Computed values

rubidium fluoride(001) [Fm3̄m], 10.9 Å film; HSE06@PBE; electron affinity 0.62 eV
rhombohedral molybdenum disulphide, 2D sheet, 1 layer; LAK; ionization potential 6.16 eV [experiment: MoS2 (2H monolayer, P63/mmc): ionisation energy = 6.02 eV (monolayer, UPS)]
PtPdSi₂(010) [Pmn2₁], 16.6 Å film; vdW-DF; specific surface energy 1.41 J m⁻²
vanadium(III) oxybromide, 2D sheet; DFT (PBE); work function φ 4.89 eV